Computed values

At the r2SCAN+rVV10 level, In4 Sb1 Te3 (Pm-3m, #221) shows an average volume per atom of 29 A^3/atom.

When MgTe (P63mc) is measured, the volume is 32.42 Å³/atom (diffraction). At the r2SCAN+rVV10 level, NiAs-type MgTe shows an average volume per atom of 26 A^3/atom.

Experimentally, Sb1 Sc2 (P4/nmm) has a volume of 23.09 Å³/atom (293 K, diffraction). According to r2SCAN+rVV10, Sb1 Sc2 (P4/nmm, #129) has an average volume per atom of 23 A^3/atom.

At the r2SCAN+rVV10 level, In1 S3 Sb1 (Pnma, #62) shows an average volume per atom of 24 A^3/atom.

According to DFT-r2SCAN, Cs2 O6 Sb1 V1 (Pnma, #62) has an average volume per atom of 19 A^3/atom.

According to r2SCAN+rVV10, Au1 Dy1 Sr1 Te3 (Pnma, #62) has an average volume per atom of 30 A^3/atom.

According to r2SCAN+U, Ba1 Fe2 Nb2 O12 Pb3 (Pmn21, #31) has an average volume per atom of 13 A^3/atom.

At the r2SCAN+rVV10 level, Ba4Bi2CdZnO12 (R-3m) shows an average volume per atom of 15 A^3/atom.

At the r2SCAN+rVV10 level, Cd1 Hg2 Mg1 S4 (I-42m, #121) shows an average volume per atom of 25 A^3/atom.

According to DFT-r2SCAN, Al2 Li4 Nb4 O25 Ti5 (P1, #1) has an average volume per atom of 12 A^3/atom.

According to DFT-r2SCAN, Sc3O4 (I4/mmm) has an average volume per atom of 12 A^3/atom.

According to DFT-r2SCAN, Ni1 Pr1 Si1 (I41md, #109) has an average volume per atom of 20 A^3/atom.

According to DFT-r2SCAN, Ga2OF4 (P-3c1) has an average volume per atom of 11 A^3/atom.

At the r2SCAN+rVV10 level, Cd2 Hg1 (P63/mmc, #194) shows an average volume per atom of 22 A^3/atom.

According to DFT-PBEsol, Ge1 Pa1 (Fm-3m, #225) has an average volume per atom of 24 A^3/atom.

At the DFT-PBEsol level, C1 K7 N2 (C2/m, #12) shows an average volume per atom of 47 A^3/atom.

At the r2SCAN+rVV10 level, As2 Mo1 Te2 (R-3m, #166) shows an average volume per atom of 26 A^3/atom.

At the DFT-r2SCAN level, Cs2Hg2ZnSiSe6 (C2/c) shows an average volume per atom of 32 A^3/atom.

At the DFT-r2SCAN level, Fe2 Ge1 S4 (P-42m, #111) shows an average volume per atom of 20 A^3/atom.

According to r2SCAN+U, Nb3 O5 V1 (P-1, #2) has an average volume per atom of 12 A^3/atom.

According to DFT-r2SCAN, Cs8SnSb4 (Fd-3m) has an average volume per atom of 53 A^3/atom.

At the r2SCAN+rVV10 level, W15Te6Se10S14 (P-6) shows an average volume per atom of 21 A^3/atom.

At the r2SCAN+rVV10 level, P3 Pd2 S1 (P21, #4) shows an average volume per atom of 16 A^3/atom.

At the DFT-r2SCAN level, Bi3SbAs2 (Cmc21) shows an average volume per atom of 32 A^3/atom.